First-principles data

[DFT (r2SCAN)] NiMoNb3Ti (I4/mmm) (remark: doubtful: the cell and its end members may not have kept one structure): mixing enthalpy with respect to P4/mmm Ti4MoNi and P4/mmm Nb4MoNi = -51.02 meV atom⁻¹
[PET-MAD-S 1.6 (machine-learned potential)] ordered Sc2Te1.75Se1.25 (Pm): ΔEf = -1.5 eV/atom
[DFT (PBEsol)] Sn3GeO8 (Cm), neutral O interstitial, 36-atom cell, from the pure elements: defect formation energy = 1.4 eV
[hybrid DFT (HSE06)] Rh3Cu (I4/mmm), Li substituting for Cu, 1 in 8: substitutional energy = -0.5 eV
[r2SCAN+rVV10] Zr2NbPt9 (P4/mmm) (remark: doubtful: the average over energy may be far from the value at the Fermi level itself, and can even change the other way): average DOS within approximately ±0.4 eV of the Fermi level = 0.629 states/eV per atom
[hybrid DFT (HSE06)] RhO2 (Pa-3) (remark: doubtful: it includes the strain energy of another functional's geometry): ΔEf = -0.6 eV/atom; vs expt.: RhO2 (P42/mnm): formation enthalpy -245 kJ/mol (extrapolated from measurements at 850 to 1,050 K, at 298 K, from a solid-state electrochemical cell's emf)
[PET-OMat-S (machine-learned potential)] In2CuAsTe2(100) surface (I-4m2), 6.5-Å-thick slab: surface energy = 0.4 J/m²
[DFT (PBEsol)] ordered AlP0.8Sb0.2 (Cm), v_P^{0} defect (site 3 of 4), supercell of 50 atoms (remark: doubtful: the moment doesn't fit the electron count, so bands are partly filled on this k-mesh): computed occupied-unoccupied gap = 0.000 eV
[PBEsol+D3] arsenic selenide (As2Se3) (C2/m), 2D sheet, 2 ML: E_vac − E_VBM = 5.1 eV
[r2SCAN+D3(BJ)] InSbTe3 (Pnma), 2D sheet, 3 ML: directional harmonic mean hole mass ⟨1/mh*⟩⁻¹ = 0.395 m₀
[MS-PBEl] InSn2Te4 (I-42d), (110) surface, 11.1 Å film: average DOS within approximately ±0.2 eV of the Fermi level = 0.156 states/eV per atom
[HISS+SOC] Bi2Ca3NaH(010) surface (Immm), 9.4-Å-thick slab: computed energy band gap = 0.8 eV
[r2SCAN50] Zn5MgHg2Cd2Se10 (Pm): computed energy band gap = 3.6 eV
[MS2] InSc2Y3N6 (P2/m), In_Sc^{0} defect, 24-atom cell, chemical potentials of the pure elements (remark: doubtful: it includes the strain energy of another functional's geometry): defect formation energy = 4.2 eV
[r2SCAN+D4] Ga3Zn4Ca2Si (P-4m2), v_Zn^{0} defect (site 3 of 3), 30-atom cell, chemical potentials of the pure elements: defect formation energy = 0.4 eV
[hybrid DFT (HSE06)] Mo3W2V3(100) surface (Immm), 4.6-Å-thick slab (remark: doubtful: it includes the strain energy of another functional's geometry): surface energy = 3.7 J/m²
[hybrid DFT (HSE06)] Ni4FeHf (R3m): computed energy band gap = 0.0 eV
[DFT (r2SCAN)] Cd5Zn3Cs2P2As4 (Fmm2): computed energy band gap = 0.5 eV
[PBEsol+SOC] CsLiI2 (P4/nmm): electron band mass = 0.43 m₀
[r2SCAN+D3(BJ)] diindium pentatelluride (In2Te5) (C2/m), 2D sheet, 4 ML: E_vac − E_VBM = 5.1 eV
[DFT (r2SCAN)] HfNiAs2(001) surface (Pnma), 19.4-Å-thick slab: mean NN distance = 2.450 angstrom, distance between the top and bottom atomic planes of the slab = 18.48 angstrom, shortest interatomic contact = 2.353 angstrom
[BEEF-vdW] Hf4CN2 (P1): average DOS within approximately ±0.4 eV of the Fermi level = 0.297 states/eV per atom
[DFT (LDA)] Ga9NAs8 (P31m), neutral Ga vacancy (site 4 of 4), 36-atom cell, from the pure elements (remark: doubtful: it includes the strain energy of another functional's geometry): defect formation energy = 2.9 eV
[DFT (r2SCAN)] In7NP6 (Imm2), neutral In vacancy (site 3 of 4), 28-atom cell (remark: doubtful: the moment doesn't fit the electron count, so bands are partly filled on this k-mesh): total magnetic moment per cell = 1.667 Bohr magnetons, maximum local spin moment = 0.807 Bohr magnetons
[DFT (r2SCAN)] AgNaF6 (R-3), K_Na defect, 1 out of 4 (remark: doubtful): substitutional energy = -0.2 eV
[DFT (r2SCAN)] C15 Co2Nb, Be_Co defect, 1 out of 16: average DOS within approximately ±0.4 eV of the Fermi level = 1.338 states/eV per atom
[DFT (LDA)] Hg6SeTe5 (Pm), H_i^{0} defect, 24-atom cell, chemical potentials of the pure elements (remark: doubtful: it includes the strain energy of another functional's geometry): defect formation energy = 0.6 eV
[hybrid DFT (HSE06)] Al2InP2Sb(100) surface (I-4m2), 8.2-Å-thick slab: surface energy = 0.7 J/m²
[DFT (LDA)] Ba4Ir2O9 (P-3m1), Se substituting for O (6-fold site), 1 in 18 (remark: doubtful: it includes the strain energy of another functional's geometry): substitutional energy = 4.0 eV
[DFT (r2SCAN)] CoCrV2 (P4/mmm) (remark: doubtful): cell volume per atom = 12 Å3/atom
[mBEEF] In8Y2LaCa (R3m) (remark: doubtful: it includes the strain energy of another functional's geometry): ΔEf = -0.5 eV/atom
[DFT (r2SCAN)] chalcopyrite magnesium silicon phosphide (I-42d), Re_Mg defect, x_Re = 6.25%: total magnetic moment per cell = 1 Bohr magnetons, maximum local spin moment = 0.370 Bohr magnetons